First-principles data

According to DFT-PBEsol, orthorhombic B2NP (space group #46) (remark: doubtful: the gap is so narrow that the bands may be inverted) has an electron effective mass of 0.37 m_0.
According to PET-MAD-S 1.6 (machine-learned potential), monoclinic ordered GeS0.5Se1.5 (space group #5) (-0.8% uniaxial strain along [001]) (remark: without LO-TO splitting) has an ω_max(Γ) of 358 cm^-1.
At the DFT-r2SCAN level, trigonal Ge2Si3Sn (space group #156) (+1% biaxial strain in the (0001) plane, other dimensions held) shows a calculated band gap of 0.3 eV.
Experiment gives Cs (Im-3m) a volume of 111.66 Å³/atom (78 K, diffraction). According to PET-OMat-S (machine-learned potential), fcc Cs has a volume per atom of 116 Å^3/atom.
When CdTe (F-43m) is measured, the highest zone-centre phonon is 141 cm⁻¹ (Raman scattering). According to DFT-PBE, wurtzite CdTe (remark: without LO-TO splitting) has an ω_max(Γ) of 134 cm^-1.
According to DFT-PBE, trigonal LiNaOS (space group #156) (at 5 GPa) has a cell length a of 3.869 Å, a c-axis lattice parameter of 9.197 Å, a mass per unit volume of 2.173 g/cm3, a mean nearest-neighbour (NN) spacing of 1.973 Å, a smallest first-neighbour distance of sodium of 2.259 Å and a first-shell Na bond distance (max.) of 2.761 Å.
According to EAM (force field), hexagonal PbTi3 (space group #194) (+3.6% biaxial strain in the (0001) plane) has a volume per atom of 23 Å^3/atom.
According to DFT (LDA), trigonal ReS3TaTe (space group #156) has an electronic density of states near the Fermi level (within about 0.2 eV) of 0.609 states/eV per atom.
At the Stillinger-Weber (force field) level, 10H-SZn (+1% biaxial strain in the (0001) plane) shows an E_strain of 1.173 meV atom⁻¹ and an average of the two in-plane principal stresses (tension taken as positive) of 0.895 GPa.
According to DFT (LDA), hexagonal AlAs3Sc2 (space group #187) has a calculated band gap of 0.0 eV.
According to DFT-HSE06, LaGdO3 (space group P3m1) (+2% biaxial strain in the (0001) plane) has a highest spin magnetic moment among all atomic sites of 6.852 Bohr magnetons.
At the PET-OMat-S (machine-learned potential) level, cubic Hf2MoTi (space group #225) shows a ΔEf of 0.1 eV per atom.
According to vdW-DF-cx, MgSc (space group Pm-3m) (remark: without LO-TO splitting) has an ω_max(Γ) of 272 cm^-1.
Experimentally, unstrained Ag5Pb2O6 (P-31m) has a band gap of 0 eV (a metal, no gap). At the DFT-PBE level, Ag5Pb2O6 (space group P-31m) (-1% biaxial strain in the (11-20) plane) shows a calculated band gap of 0.0 eV.
At the PET-OMAD-S (machine-learned potential) level, rhombohedral PbSe2Zn (space group #166) shows a minimum optical phonon frequency ω_min at the Γ point (imaginary modes negative) of 38.36 cm^-1.
According to DFT (LDA), α-quartz GeO2 (space group #154) has an electron effective mass of 0.38 m_0.
According to DFT-HSE06, tetragonal ordered InP0.5As0.5 (space group #115) has a calculated minimum vertical band gap of 0.468 eV.
At the DFT-PBE level, monoclinic ordered Mg0.75Zn0.25Se (space group #8) shows a hole effective mass (harmonic mean over directions) of 0.450 m_0, a G_Hill of 17.54 GPa, an E_Hill of 46.86 GPa, a polycrystalline Poisson's ratio ν (Hill average) of 0.336 and a longitudinal sound velocity vl (polycrystalline) of 4.429 km s⁻¹.
According to DFT-PBEsol, BeGeCTe (space group I212121) (+3% biaxial strain in the (010) plane) has an electronic density of states near the Fermi level (within about 0.2 eV) of 0.215 states/eV per atom, an E_strain of 9.598 meV atom⁻¹ and an average of the two in-plane principal stresses (tension taken as positive) of 3.112 GPa.
At the SevenNet-0 (machine-learned potential) level, trigonal FeMnPd (space group #156) shows a bulk modulus of 194 GPa.
According to DFT-PBE, orthorhombic BiSbSe3 (space group #71) has a ΔEf of -0.1 eV per atom.
According to DFT-PBE, monoclinic ordered Cs0.5Li0.5HO (space group #6) has a hole effective mass (harmonic mean over directions) of 1.505 m_0.
According to DFT-PBEsol, TiNb2Si6 (space group C222) has a mass per unit volume of 5.228 g/cm3, a mean nearest-neighbour (NN) spacing of 2.558 Å, a cell length a of 4.734 Å, a cell parameter along the b axis of 8.227 Å, a c-axis lattice parameter of 6.560 Å and an average nearest-neighbor distance at the 10-coordinate Nb site of 2.685 Å.
According to PET-OMAD-S (machine-learned potential), Ta2CS (space group R-3m) (-1.2% biaxial strain in the (10-10) plane) has a volume per atom of 13 Å^3/atom.
At the DFT-r2SCAN level, trigonal S2SeSn3 (space group #164) (on the lattice of Pb3S2Se) shows a bulk modulus of 39 GPa.
At the DFT-PBEsol level, trigonal ClNa2O8P (space group #143) (-3% uniaxial strain along [0001]) shows a cell length a of 6.017 Å, a c-axis lattice parameter of 9.986 Å, a mass per unit volume of 1.275 g/cm3, a mean nearest-neighbour (NN) spacing of 1.614 Å, a smallest first-neighbour distance of chlorine of 1.454 Å and a first-shell Cl bond distance (max.) of 1.454 Å.
At the GW (G0W0 from PBE) level, tetragonal AlNbO4 (space group #115) (at 4 GPa) shows a calculated band gap of 3.5 eV.
According to DFT-PBE, tetragonal O6Ta2Zn (space group #136) has a mass per unit volume of 8.145 g/cm3, a mean nearest-neighbour (NN) spacing of 2.009 Å, a cell length a of 4.800 Å, a c-axis lattice parameter of 9.258 Å and an average nearest-neighbor distance at the 6-coordinate Zn site of 2.146 Å.
According to DFT-PBE, monoclinic Ge2Ni2PdRuSi2 (space group #6) has an electronic density of states near the Fermi level (within about 0.4 eV) of 0.298 states/eV per atom.
At the DFT-PBEsol level, monoclinic ordered W0.75Mo0.25Si2 (space group #12) (+3% biaxial strain in the (010) plane) shows a volume per atom of 14 Å^3/atom.
According to optB88-vdW, Mg3SSe2 (space group P3m1) has a hole effective mass (harmonic mean over directions) of 0.599 m_0.
At the SevenNet-l3i5 (machine-learned potential) level, tetragonal Ag3Mn2Pd3 (space group #107) (+1.5% uniaxial strain along [001]) shows a volume per atom of 16 Å^3/atom.